Simulation summary

AgSc2In in P4/mmm | r2SCAN meta-GGA (remark: without LO-TO splitting) | highest-frequency Γ mode without LO–TO splitting: 238 cm^-1
ordered Sn0.1Si0.3Ge0.6 in Cm | GFN1-xTB (tight binding) | lowest q = 0 optical phonon frequency ν_opt (minus sign if imaginary): 38.17 cm^-1
rock-salt yttrium nitride in Fm-3m | r2SCAN meta-GGA (remark: without LO-TO splitting) | highest-frequency Γ mode without LO–TO splitting: 200 cm^-1
NbMoCN in R3m, on the lattice of NbZrCN | DFT-LDA | DOS within ~0.2 eV of EF: 0.416 states/eV per atom | average electron speed at the Fermi level: 4.894 10⁵ m/s
pyrite palladium diselenide, +0.75% biaxial strain in the (001) plane | optB86b-vdW | cell volume per atom: 20.2 A^3/atom [lab value: unstrained PdSe2 (Pbca): volume = 21.20 Å³/atom (diffraction)]
Au3Pt in I4/mmm | DFT (PBEsol) | in-plane ρ0 × λ (⊥ c): 11.27 10⁻¹⁶ Ω m² | ρλ along the c-axis: 9.655 10⁻¹⁶ Ω m²
Sr3Ti2ZrO9 in P-3m1, +2.4% biaxial strain in the (0001) plane | r2SCAN meta-GGA | cell volume per atom: 13.1 A^3/atom
beta-molybdenum digermanide in I4/mmm | r²SCAN+D3(BJ)-ATM | DOS within ~0.2 eV of EF: 0.151 states/eV per atom | average electron speed at the Fermi level: 4.287 10⁵ m/s
CaCdBi in I4/mmm | DFT (PBEsol) (remark: without LO-TO splitting) | highest-frequency Γ mode without LO–TO splitting: 179 cm^-1
Na2PdH6 in Fm-3m | DFT (PBEsol) (remark: without LO-TO splitting) | highest-frequency Γ mode without LO–TO splitting: 1963 cm^-1
IrRhPt10 in I4/mmm, +1.5% biaxial strain in the (001) plane | mBEEF | DOS within ~0.4 eV of EF: 1.441 states/eV per atom
MgZn3S2Se2 in R3m | DFT-LDA | theoretical band gap: 1.31 eV
B5As2Sb3 in Imm2 | PET-OMat-S (machine-learned potential) | GH: 90.81 GPa | Hill Young's modulus EH: 211.9 GPa | polycrystalline Poisson's ratio ν (Hill average): 0.167 | empirically estimated Vickers hardness: 13.71 GPa | polycrystalline longitudinal elastic wave velocity vl: 6.307 km s⁻¹ | isotropic aggregate VS: 3.988 km s⁻¹
ZnPSe2S in P-1 | HSE06+D3(BJ) | cell volume per atom: 20.7 A^3/atom
hcp lead | N12 | cell volume per atom: 30.4 A^3/atom [lab value: volume = 29.31 Å³/atom (diffraction)]
rhombohedral Sb2Te3 in R-3m, +2.4% shear strain between [1-100] and [11-20] | DFT-LDA | lowest q = 0 optical phonon frequency ν_opt (minus sign if imaginary): 50.97 cm^-1